Simulation summary

Compound & Method & Cell volume per atom [Å^3/atom] & experiment \\
\hline
zinc telluride & PET-OMAD-S (machine-learned potential) & 28.0 & volume = 28.08 Å³/atom (diffraction) \\